| compound | space group | system | method | remark | result | lab value |
|---|---|---|---|---|---|---|
| Ni2Al3 | I4/mmm | -2.4% uniaxial strain along [100] | r2SCAN | - | lattice constant c 14.25 Å; density 5.312 g/cm³; mean distance to the nearest neighbour 2.453 Å; shortest distance from Al to its first shell of neighbours 2.431 Å; longest distance from Al to its first shell of neighbours 3.006 Å; mean transverse strain 1.072 % | unstrained Ni2Al3 (hexagonal, P-3m1): density 4.76 g/cm³ |
| Ca₄N₂HCl | R3̄m | - | r2SCAN | - | density 2.660 g/cm³; mean distance to the nearest neighbour 2.519 Å; lattice constant a 3.615 Å; lattice constant c 37.21 Å; mean distance from the Ca site to its first shell of neighbours 2.505 Å | - |
| Pb₅Sn₃O₈ | Cm | - | HSE06 | - | mean distance from the Sn site to its 6 nearest neighbours 2.642 Å | - |
| Sn₂Rh | I4/mcm | +2% biaxial strain in the (110) plane | r2SCAN | - | strain normal to the (110) plane -1.510 % | - |
| Hf₈SiC₃ | R3̄m | - | SevenNet-l3i5 (machine-learned potential) | - | bulk modulus 98 GPa | - |
| NbC₂ | P6/mmm | - | PET-OMat-S (machine-learned potential) | - | volume 9.2 Å³ per atom | - |
| Co₆TiTa | Pmm2 | - | r2SCAN | doubtful | density of states within about 0.2 eV of the Fermi level 0.768 states/eV per atom; spin polarisation near the Fermi level -46.49 %; largest spin moment on one atom 1.613 μB | - |
| C4H5BrN2O | P-1 | at 3 GPa | r²SCAN+D3(BJ) | - | lattice constant a 6.213 Å; lattice constant b 6.705 Å; lattice constant c 6.680 Å; density 2.432 g/cm³; mean distance to the nearest neighbour 1.224 Å; shortest distance from H to its first shell of neighbours 1.006 Å | - |
| C₄N₅Se₃ | P1̄ | -1% biaxial strain in the (001) plane | HSE06+D3(BJ) | - | theoretical band gap 0.00 eV | - |
| Co₆Nb₇ mu phase | - | +2% uniaxial strain along [1-100] | PET-OMAD-S (machine-learned potential) | - | volume 14.0 Å³ per atom | - |
| B20 MnGe | - | +3% uniaxial strain along [001] | HSE06 | - | density of states within about 0.2 eV of the Fermi level 0.434 states/eV per atom; spin polarisation near the Fermi level -17.31 %; largest spin moment on one atom 3.235 μB | unstrained MnGe (B20 cubic, P213): ordered moment 1.83 μB (for Mn, 10 K, neutron powder diffraction) |
| InGaSTe | Ima2 | at 4.5 GPa | PBEsol | - | volume 22.7 Å³ per atom | - |
| GeO₂ | C2/m | +1% uniaxial strain along [001] | r2SCAN | - | theoretical band gap 4.37 eV | unstrained GeO2 (amorphous): optical gap 5.63 eV |
| ordered CdTe₀.₇₅S₀.₂₅ | Amm2 | - | HSE06 | doubtful: two programs disagree under PBEsol | volume 34.4 Å³ per atom | - |
| Mg3Hg3S4Te2 | P3m1 | - | PBEsol | - | volume 26.9 Å³ per atom | - |
| Mo6AgSe8 | R-3 | - | LAK | - | density of states within about 0.4 eV of the Fermi level 0.531 states/eV per atom | - |
| CuGeAsSe | R3m | - | revTPSS | doubtful: it includes the strain energy of another functional's geometry | formation energy -0.08 eV per atom | - |
| Ba2Au2Zn | C2/m | +0.8% biaxial strain in the (001) plane | HSE03 | - | volume 31.5 Å³ per atom | - |
| GdCuSi | P4/nmm | - | PET-OMat-S (machine-learned potential) | - | formation energy -0.60 eV per atom | - |
| CrTi₄N₄ | I4/m | - | PET-OMat-S (machine-learned potential) | - | shear modulus (Hill average) 126.4 GPa; Young's modulus (Hill average) 307.6 GPa; elastic constant C11 326.8 GPa; elastic constant C12 100.3 GPa; elastic constant C13 81.94 GPa; elastic constant C33 461.3 GPa | - |
| PdCoFe | Pnma | - | PET-OMat-S (machine-learned potential) | - | shear modulus (Hill average) 76.96 GPa; Young's modulus (Hill average) 192.5 GPa; Poisson's ratio (Hill average) 0.251; longitudinal speed of sound in a polycrystal 4.801 km/s; transverse speed of sound in a polycrystal 2.769 km/s; elastic Debye temperature 397.6 K | - |
| ZnCaPbS₃ | Cmcm | - | PET-MAD-S 1.6 (machine-learned potential) | - | volume 23.4 Å³ per atom | - |
| AlZr₃N | Cmcm | +3% uniaxial strain along [001] | MACE-MPA-0 (machine-learned potential) | - | volume 17.5 Å³ per atom | - |
| W₅NbMo₂ | Cmmm | on the lattice of Ta2NbW5 | PBEsol | - | density of states within about 0.4 eV of the Fermi level 0.491 states/eV per atom; shear modulus (Hill average) 129.5 GPa; Young's modulus (Hill average) 333.3 GPa; Poisson's ratio (Hill average) 0.286; longitudinal speed of sound in a polycrystal 5.307 km/s; transverse speed of sound in a polycrystal 2.903 km/s | - |